Calculated properties

ZrCrGe (space group Pnma) by r2SCAN → net magnetic moment μ 0.0 μB per atom
Ti2MnGe (space group F-43m, cubic) by r2SCAN → site magnetic moment (max.) 2.76 μB, spontaneous magnetization 0.19 T, absolute value of the spin polarization at EF 87 %
SrTaCu2As3 (space group Pnna) by r2SCAN → volumetric mass density 6.88 g/cm³, formation energy ΔEcp relative to the most competing phases 79 meV atom⁻¹, crystal binding energy relative to isolated atoms 4.29 eV atom⁻¹, density of states at the Fermi level 0.10 per eV per atom
Li2CoSn5 (space group C2) by r2SCAN → E_f 0.0 eV atom⁻¹
CuMgFeO3 (space group C2/m, monoclinic) by r²SCAN+U → net magnetic moment μ 0.0 μB per atom
Mg3MoN4 (space group C2/m) by r2SCAN → E_f -0.8 eV atom⁻¹
CdSeO4 (cadmium selenate) (space group Cmcm, orthorhombic) by r²SCAN+rVV10 → G 25 GPa, modulus of elasticity in tension 65 GPa
FePd6Au(100) surface (space group C2/m, monoclinic) by r2SCAN → specific surface energy 1.7 J/m²
CaSn(CO3)2 (space group P2_1/c, monoclinic) by r²SCAN+rVV10 → net magnetic moment μ 0.0 μB per atom
LaFeSiH (space group P4/nmm, tetragonal) by PBEsol → volumetric mass density 6.01 g/cm³, formation energy ΔEcp relative to the most competing phases 15 meV atom⁻¹, density of states at the Fermi level 0.50 per eV per atom
Cr4Ti5Si3O20 (space group C2, monoclinic) by r²SCAN+U → net magnetic moment μ 0.0 μB per atom
ZnAl2Se4 (space group P-42c) by r2SCAN → atomic volume 28 Å³ per atom [observed: ZnAl2Se4 (I-4): volume 23.58 Å³/atom (diffraction)]
Co2N (dicobalt nitride) (space group Pn-3m, cubic) by r2SCAN → atomic volume 12 Å³ per atom [observed: Co2N (Pnnm): volume 9.52 Å³/atom (diffraction)]
MoMn4Ru3 (space group P-6m2) by r2SCAN (remark: the magnetic order is undecided) → net magnetic moment μ 0.0 μB per atom
Y4RuCd (space group F-43m, cubic) by r2SCAN → E_f -0.3 eV atom⁻¹
NdMnN2 (space group Pmmn) by r2SCAN → E_f -1.1 eV atom⁻¹
Mo2PdCu (space group P4mm, tetragonal) by r2SCAN → volumetric mass density 10.35 g/cm³, formation energy ΔEcp relative to the most competing phases 22 meV atom⁻¹, crystal binding energy relative to isolated atoms 4.85 eV atom⁻¹, density of states at the Fermi level 0.58 per eV per atom
Ca4Ti3VN8 (space group P4mm) by r2SCAN → volumetric mass density 3.66 g/cm³, formation energy ΔEcp relative to the most competing phases 38 meV atom⁻¹, crystal binding energy relative to isolated atoms 5.64 eV atom⁻¹
Fe2Pd2Pt (space group I4/mmm, tetragonal) by r2SCAN → E_f -0.2 eV atom⁻¹
SrCaAu2As2 (space group Pmma) by r2SCAN → G 33 GPa, modulus of elasticity in tension 85 GPa
Nb3Se2 (space group I4/mmm, tetragonal) by r²SCAN+rVV10 → net magnetic moment μ 0.0 μB per atom
MgScAlSe4 (space group Imma) by HSE06 → calculated min. direct gap 1.41 eV, calculated fundamental gap including spin–orbit effects 1.27 eV
CdMn3S4 (space group P3m1, trigonal) by r²SCAN+rVV10 → E_f -1.0 eV atom⁻¹
Ag6Sn (space group Cmmm), no spin by r2SCAN → atomic volume 18 Å³ per atom
Cu4FeAl3O8 (space group P-3m1) by r²SCAN+U → compression modulus 177 GPa
YV5Co3 (space group Pmmm, orthorhombic) by r2SCAN → calculated VBM–CBM gap 0.0 eV
Na2Ni2(SO4)3 (space group C2/c, monoclinic) by r²SCAN+U → largest altermagnetic splitting between spin-up and spin-down bands 0.12 eV, average AM spin splitting 0.016 eV, E(lowest non-altermagnetic order) − E(lowest altermagnetic order) 0.0 meV per magnetic atom
ScAu2Al(211) surface (space group Fm-3m, cubic) by r2SCAN → workfunction 4.0 eV
ScC3N5 (space group P-1) by r²SCAN+rVV10 → volumetric mass density 1.92 g/cm³, formation energy ΔEcp relative to the most competing phases 47 meV atom⁻¹, crystal binding energy relative to isolated atoms 6.21 eV atom⁻¹, density of states at the Fermi level 0.00 per eV per atom
C14 NbFe2(21-30) surface by r2SCAN → workfunction 4.0 eV
TiIrO4 (space group Cmmm) by r2SCAN → atomic volume 11 Å³ per atom
KHf10Ta20Te10 (space group I4/m, tetragonal) by r2SCAN → net magnetic moment μ 0.0 μB per atom